Computed values

Task: estimate the DFT (LDA) result for SnVSe2Te2 (P3m1).
Answer: DOS within ~0.2 eV of EF 0.618 states/eV per atom, spin polarisation of the electronic states near the Fermi level -17.77 % and maximum local spin moment 0.719 Bohr magnetons

Task: estimate the PET-OMAD-S (machine-learned potential) result for Sc3PtRh2Ga3 (P-62m).
Answer: volume 16.5 Å^3/atom

Q: What does DFT-PBEsol give for Sr2AuCoSi2 (P-4m2) (remark: not the ground state)?
A: The c13 is 21.93 GPa, the c33 is 19.61 GPa, the c44 is 31.13 GPa, the maximum local spin moment is 0.937 Bohr magnetons, the νH is 0.165 and the aggregate compressional wave velocity VP is 3.145 km s⁻¹.

Task: estimate the vdW-DF-cx result for BaSrPtZn (R3m).
Answer: DOS within ~0.2 eV of EF 0.682 states/eV per atom

Q: What does PET-OMat-S (machine-learned potential) give for NaBC (P-6m2)?
A: The wavenumber of the lowest-lying optical phonon at the Brillouin zone centre (negative if imaginary) is 212.6 cm-1.

Q: What does DFT-PBEsol give for RhPtAs (F-43m) (remark: without LO-TO splitting)?
A: The top zone-centre optical mode is 216 cm-1.

Q: What does DFT-r2SCAN give for ordered Bi2AsSe0.5S1.5 (Cm)?
A: The mass per unit volume is 7.105 g/cm³, the mean NN distance is 2.585 Å, the unit-cell edge length a is 11.10 Å, the length of lattice vector b is 4.092 Å, the c-axis lattice parameter is 12.96 Å and the lattice parameter β (conventional cell) is 112.8 deg.

Q: What does DFT-PBEsol give for ordered PbGe0.5Si0.5 (P3m1)?
A: The enthalpy of formation is 0.35 eV/atom.

Q: What does BEEF-vdW give for YInGa (P3m1)?
A: The enthalpy of formation is -0.45 eV/atom.

Task: estimate the r2SCAN+D3(BJ) result for Cu2ZrCl6 (R-3) (remark: doubtful).
Answer: mh* (harmonic average over directions) 2.005 m_0

Task: estimate the DFT-PBEsol result for In3AsS3 (Cm) (remark: without LO-TO splitting).
Answer: top zone-centre optical mode 336 cm-1

Q: What does DFT-PBEsol give for ordered RbNaSe0.5Te0.5 (P4mm)?
A: The K0 is 19 GPa.

Q: What does DFT-r2SCAN give for TiGeO4 (I-4m2) (-1.2% biaxial strain in the (110) plane)?
A: The unit-cell edge length a is 3.703 Å, the c-axis lattice parameter is 9.496 Å, the mass per unit volume is 4.708 g/cm³, the mean NN distance is 1.886 Å, the shortest center-to-vertex distance in the Ti coordination polyhedron is 1.918 Å and the distance from titanium to the furthest atom in its first coordination sphere is 1.997 Å.

Q: What does CHGNet 0.3.0+D3(BJ) (machine-learned potential) give for Cd2SnO4 (Pbam) (+1.2% shear strain between [001] and [010]) (remark: without LO-TO splitting)?
A: The top zone-centre optical mode is 541 cm-1.

Q: What does DFT-PBEsol give for BaCrF6 (R-3m) (+1% isotropic strain within the (0001) plane)?
A: The magnetic moment per atom is 0.25 μB per atom.

Q: What does r2SCAN+rVV10 give for TaRuCo (P6_3/mmc) (external pressure of 6 GPa)?
A: The DOS within ~0.2 eV of EF is 0.591 states/eV per atom.

Task: estimate the DFT-r2SCAN result for Ta3RhPt2 (P4/mmm) (remark: doubtful).
Answer: ħω_p,c 5.159 eV

Q: What does DFT-HSE06 give for Cu2PbS2Se (Imm2)?
A: The enthalpy of formation is -0.28 eV/atom.

Q: What does r2SCAN+D3(BJ) give for Pb2TiS3Se3 (P3m1) (on the lattice of Sn2TiS3Se3)?
A: The DOS within ~0.2 eV of EF is 0.187 states/eV per atom.

Q: What does DFT-r2SCAN give for ordered Hf2.5Ti0.5Fe2Ni (I4/mmm)?
A: The enthalpy of formation is -0.19 eV/atom.

Q: What does DFT (LDA) give for Zr5Ta (P-62m)?
A: The volume is 20.9 Å^3/atom.

Experiment gives unstrained ScVO4 (I41/amd) an optical gap of 3.49 eV (77 K, lowest band of the luminescence excitation spectrum).
Q: What does r2SCAN+D3(BJ) give for scheelite-type scandium vanadate (I4_1/a) (+1.5% (001) biaxial strain, out-of-plane dimension fixed)?
A: The computed band-gap energy is 2.75 eV.

Task: estimate the DFT-HSE06 result for KSeO2Cl (P2_1/m) (remark: doubtful).
Answer: mh* (harmonic average over directions) 0.874 m_0

Q: What does DFT-HSE06 give for ordered Si0.25Ge0.75 (Imm2)?
A: The ΔH_mix from the P63/mmc end members Si and Ge is 9.655 meV per atom.